crystal; space group; system; method; volume [Å³/atom]; experiment
MgV3O4; P-4m2; -; r2SCAN; 9.8; -
Sr2Cd2SbAsF2; Pmma; -; r2SCAN+rVV10; 22.1; -
TaVC; P3m1; -; r2SCAN; 12.4; -
Cd16O3S13; P-4m2; -; r2SCAN+rVV10; 22.9; -
CdZnOS; Pca21; -; r2SCAN; 16.8; -
MgZr3N; Pm-3m; -; r2SCAN; 18.4; -
Ti4Mn2O; Fd-3m; -; r2SCAN; 13.4; -
Ca3CdZrTi3O12; P2; -; HSEsol; 11.3; -
BiScHf2O8; P2; -; r2SCAN; 12.4; -
Zr9O10; C2; -; r2SCAN; 12.5; -
NaCuTa2O6; P42/nmc; -; r2SCAN; 11.1; -
BeZn2P2; P42/nmc; -; r2SCAN; 16.5; -
Ti2N2S; P-3m1; ISPIN = 1; vdW-DF-cx; 11.9; -
Ir4BeZn2Ga; P4/mmm; -; PBEsol; 12.8; -
Mg4HgAl2Te8; I-4m2; -; r2SCAN+rVV10; 32.9; -
delta-molybdenum mononitride; P63mc; -; r2SCAN; 10.0; volume = 10.01 Å³/atom (diffraction)
NaTa2Mo2C4F; P4/nmm; -; r2SCAN; 11.1; -
BeGa2SnP4; P-42m; -; r2SCAN; 20.1; -
HfNF; C2221; -; r2SCAN; 13.1; -
PbYTaO6; C2/c; -; r2SCAN; 13.0; -
Li2TaIr4Al; P4/mmm; -; PBEsol; 13.3; -
BiMg2InO6; R3; -; r2SCAN; 11.8; -
CaCdHf2O6; Pmc21; -; r2SCAN; 12.6; -
olivine cadmium orthogermanate; -; -; r2SCAN; 13.8; volume = 13.54 Å³/atom (diffraction)
BiMgZnInO6; Pna21; -; r2SCAN; 12.4; -
V5CuB6; Amm2; -; r2SCAN; 9.0; -
Zn2SnO4 (zinc orthostannate); P4122; -; r2SCAN; 11.6; -
TeO3 (tellurium trioxide); R32; -; r2SCAN+rVV10; 11.0; TeO3 (R-3c): volume = 11.35 Å³/atom (diffraction)
Cr (chromium); Pm-3n; -; r2SCAN; 11.5; Cr (Im-3m): volume = 11.99 Å³/atom (diffraction)
Ta4Co5Si3; Amm2; -; r2SCAN; 12.6; -
Ta5WC3; P3m1; -; r2SCAN; 13.6; -
Ca4Tl3Sn; P4/mmm; -; r2SCAN; 28.6; -